First-principles data

Y6NbO12 (R-3) / DFT (r2SCAN) (remark: without LO-TO splitting) / ω_max(Γ): 734 cm⁻¹
Cs2H2FCl3 (Fmm2) / hybrid DFT (HSE06) / calculated minimum direct band gap: 6.087 eV
CuAl (Pm-3m), +1.6% biaxial strain in the (001) plane / BEEF-vdW / volume: 13.4 Å³ per atom [expt.: unstrained CuAl (C2/m): volume = 14.03 Å³/atom (diffraction)]
Pb4GeTe5 (I4/mmm) / DFT-PBEsol / lowest optical phonon frequency at Γ (imaginary shown as negative): -95.70 cm⁻¹
AuSnBi (P3m1) / DFT-PBEsol / volume: 26.0 Å³ per atom
wurtsalt ZnZrN2, 10 GPa / PET-MAD-S 1.6+D3(BJ) (machine-learned potential) / volume: 11.6 Å³ per atom
ordered Si0.5Ge0.5TeI (P-1) / r2SCAN+D3(BJ) / formation enthalpy: -0.30 eV atom⁻¹
SrAg2P4 (I4/mmm) / PET-MAD-S 1.6 (machine-learned potential) / volume: 22.0 Å³ per atom